{"formula": "rhombohedral Sc₂MoS", "sg": "R3̄m", "xc": "DFT-r2SCAN", "volume [Å³ per atom]": 18.7}
{"formula": "monoclinic TaCo₅", "sg": "C2/m", "xc": "DFT-PBEsol", "volume [Å³ per atom]": 11.3}
{"formula": "rhombohedral In₃Te₄", "sg": "R3̄m", "case": "-3% uniaxial strain parallel to [0001]", "xc": "rVV10", "volume [Å³ per atom]": 32.0}
{"formula": "TiHfN2", "sg": "R-3m", "case": "at 4 GPa", "xc": "TM", "volume [Å³ per atom]": 10.4}
{"formula": "Cu2Sb-type MnAlGe", "sg": "P4/nmm", "case": "-1% uniaxial strain along [100]", "xc": "DFT-HSE06", "remark": "doubtful", "volume [Å³ per atom]": 16.4, "observed": "unstrained MnAlGe (P4/nmm): volume = 15.15 Å³/atom (diffraction)"}
{"formula": "Ca6W2N6O", "sg": "R-3", "case": "at 6 GPa", "xc": "DFT-PBEsol", "volume [Å³ per atom]": 14.9}
{"formula": "tetragonal Fe₃Au₂", "sg": "P4/mmm", "xc": "MACE-MPA-0 (machine-learned potential)", "volume [Å³ per atom]": 14.6}
{"formula": "monoclinic ordered Sb₃Te₀.₅Se₁.₅", "sg": "Pm", "case": "(100) biaxial strain, ε = +3.6%", "xc": "CHGNet 0.3.0 (machine-learned potential)", "volume [Å³ per atom]": 31.5}
{"formula": "tetragonal CaFe₂C₂", "sg": "I4/mmm", "xc": "PET-OMat-S (machine-learned potential)", "volume [Å³ per atom]": 11.8}
{"formula": "rhombohedral W₃Si₄C₇", "sg": "R3m", "case": "at p = 7.5 GPa", "xc": "PET-OMat-S (machine-learned potential)", "volume [Å³ per atom]": 11.1}
{"formula": "Sb", "sg": "Im-3m", "xc": "DFT-HSE06", "volume [Å³ per atom]": 26.1, "observed": "Sb (R-3m): volume = 30.14 Å³/atom (diffraction)"}
{"formula": "rhombohedral CsKIn₂F₆", "sg": "R3", "xc": "DFT-r2SCAN", "volume [Å³ per atom]": 19.7}
{"formula": "trigonal In₂Al₄As₅Bi", "sg": "P3m1", "xc": "DFT-PBEsol", "volume [Å³ per atom]": 26.0}
{"formula": "orthorhombic Mn₅Fe", "sg": "Cmmm", "xc": "DFT-HSE06", "volume [Å³ per atom]": 16.5}
{"formula": "monoclinic La₄Ru₄AlGa", "sg": "C2", "case": "(100) biaxial strain, ε = +1.2%", "xc": "DFT-PBEsol", "volume [Å³ per atom]": 21.4}
{"formula": "orthorhombic GeH₄", "sg": "P2₁2₁2₁", "xc": "rev-vdW-DF2", "remark": "doubtful: two programs disagree under rev-vdW-DF2", "volume [Å³ per atom]": 13.7}
{"formula": "monoclinic In₆PAs₂Sb₃", "sg": "Cm", "xc": "DFT-r2SCAN", "volume [Å³ per atom]": 31.3}
{"formula": "rhombohedral Ta₈NiC₄S₈", "sg": "R3̄m", "xc": "DFT-PBEsol", "volume [Å³ per atom]": 14.7}
{"formula": "tetragonal ordered Hf₀.₂Zr₀.₈N", "sg": "I4/mmm", "case": "(001) biaxial strain, ε = +1.2%", "xc": "DFT-r2SCAN", "volume [Å³ per atom]": 12.2}
{"formula": "tetragonal RuNi₂Pt₂Pd", "sg": "P4mm", "xc": "DFT-r2SCAN", "remark": "doubtful", "volume [Å³ per atom]": 13.4}
{"formula": "monoclinic NbCuTe₂", "sg": "P2₁/m", "xc": "PET-OMat-S (machine-learned potential)", "volume [Å³ per atom]": 22.9}
{"formula": "rhombohedral Rb₅CuAs₂", "sg": "R3̄m", "xc": "DFT-HSE06", "volume [Å³ per atom]": 35.3}
{"formula": "monoclinic V₂SnPt₂Te₁₀", "sg": "Cm", "xc": "r2SCAN+D3(BJ)", "volume [Å³ per atom]": 26.9}
{"formula": "Ag8CuIn3", "sg": "P3m1", "xc": "optB88-vdW", "volume [Å³ per atom]": 19.3}
{"formula": "monoclinic Ni₂AgS₄", "sg": "P2/m", "xc": "DFT-r2SCAN", "volume [Å³ per atom]": 17.1}
{"formula": "Ta2NbW8", "sg": "C2/m", "xc": "DFT-PBEsol", "volume [Å³ per atom]": 16.1}
{"formula": "tetragonal MnPt₂PdCo₂", "sg": "P4mm", "xc": "rVV10", "volume [Å³ per atom]": 13.9}
{"formula": "tetragonal Ru₂FeNiAl₄", "sg": "P4mm", "xc": "DFT-PBEsol", "volume [Å³ per atom]": 12.4}
{"formula": "rhombohedral Ba₂NiPdO₆", "sg": "R3", "xc": "PET-OMat-S (machine-learned potential)", "volume [Å³ per atom]": 15.3}
{"formula": "tetragonal Hf₂RuGe₂", "sg": "P4/mbm", "xc": "r2SCAN+SOC", "volume [Å³ per atom]": 17.0}
{"formula": "monoclinic Sc₅TiRu₈In₂", "sg": "P2/m", "xc": "MACE-MPA-0 (machine-learned potential)", "volume [Å³ per atom]": 16.4}
{"formula": "trigonal NbMn₈Co₃", "sg": "P3m1", "xc": "N12", "volume [Å³ per atom]": 11.2}